DFT results

orthorhombic Pb<sub>3</sub>ZnS<sub>4</sub> in No. 31
functional: vdW-DF-cx
computed bandgap: 1.10 eV

tetragonal Sr<sub>2</sub>ZnH<sub>6</sub> in No. 139
functional: sX-LDA
computed bandgap: 2.02 eV

monoclinic In<sub>5</sub>Sn<sub>2</sub> in No. 12, +1% uniaxial strain along [100]
functional: DFT (r2SCAN)
computed bandgap: 0.00 eV

orthorhombic Ti<sub>5</sub>C<sub>2</sub>N<sub>3</sub> in No. 71, -3% biaxial strain in the (001) plane
functional: PBEsol+DMFT
computed bandgap: 0.00 eV

cubic Mn<sub>4</sub>Ir<sub>3</sub>PtSn<sub>4</sub> in No. 215, spins parallel
functional: optPBE-vdW
computed bandgap: 0.00 eV

triclinic Y<sub>6</sub>PbGe<sub>3</sub>Si<sub>4</sub> in No. 1, -4.5% biaxial strain in the (001) plane
functional: hybrid DFT (HSE06)
computed bandgap: 0.00 eV

RhGe in Pnma
functional: AM05
computed bandgap: 0.00 eV
experimental value: band gap = 0 eV (a metal, no gap)

Ba2PbAsBi in Cmc21
functional: hybrid DFT (HSE06)
computed bandgap: 0.34 eV

monoclinic Zn<sub>2</sub>PbAs<sub>3</sub> in No. 8
functional: rSCAN
computed bandgap: 0.00 eV

trigonal ZnGeF<sub>6</sub> (zinc hexafluorogermanate) in No. 163
functional: hybrid DFT (HSE06)
computed bandgap: 6.98 eV

monoclinic Zr<sub>2</sub>SnSSe<sub>5</sub> in No. 8, +1.6% biaxial strain in the (001) plane, other dimensions held
functional: DFT (r2SCAN)
remark: doubtful: the gap is so narrow that the bands may be crossed or inverted
computed bandgap: 0.13 eV

tetragonal Mn<sub>5</sub>Si<sub>2</sub>Al in No. 139
functional: HISS
computed bandgap: 0.00 eV

tetragonal MgZrAg in No. 129
functional: TPSS
computed bandgap: 0.00 eV

tetragonal ErZrBi in No. 129, at 1.5 GPa
functional: DFT (r2SCAN)
computed bandgap: 0.00 eV

tetragonal MnBr<sub>2</sub> (manganese(II) bromide) in No. 125
functional: hybrid DFT (HSE06)
computed bandgap: 3.51 eV
experimental value: MnBr2 (P-3m1): band gap = 5.1 eV (film, 2 layers, 1.7 K, scanning tunnelling spectroscopy)

monoclinic Cu<sub>3</sub>Ag<sub>2</sub>In in No. 5, on the lattice of Ag2Au3In
functional: optPBE-vdW
computed bandgap: 0.00 eV

trigonal Mg<sub>2</sub>SiS<sub>4</sub> in No. 164
functional: DFT (PBEsol)
computed bandgap: 2.22 eV

tetragonal Cs<sub>2</sub>NiBrCl<sub>5</sub> in No. 107, -1.2% biaxial strain in the (001) plane
functional: DFT (r2SCAN)
computed bandgap: 0.67 eV

Ga7AlAs2Sb6 in Pm, +2.4% biaxial strain in the (001) plane, other dimensions held
functional: hybrid DFT (HSE06)
computed bandgap: 0.16 eV

tetragonal TaPt<sub>6</sub>Ga in No. 123
functional: OFR2
computed bandgap: 0.00 eV

hexagonal RbPbBi in No. 186
functional: PBE0
computed bandgap: 0.97 eV

cubic Ag₃AuTe₂ in I4₁32, #214
functional: hybrid DFT (HSE06)
computed bandgap: 0.63 eV
experimental value: band gap = 0.58 eV (cubic petzite, powder, 300 K, UV-Vis-NIR diffuse reflectance)

A15 Cr<sub>3</sub>Ir, +3% biaxial strain in the (001) plane, other dimensions held
functional: DFT (LDA)
computed bandgap: 0.00 eV
experimental value: unstrained Cr3Ir (Pm-3n): band gap = 0 eV (a metal, no gap)

MgZrO3 in R-3c
functional: HSE12s
computed bandgap: 6.12 eV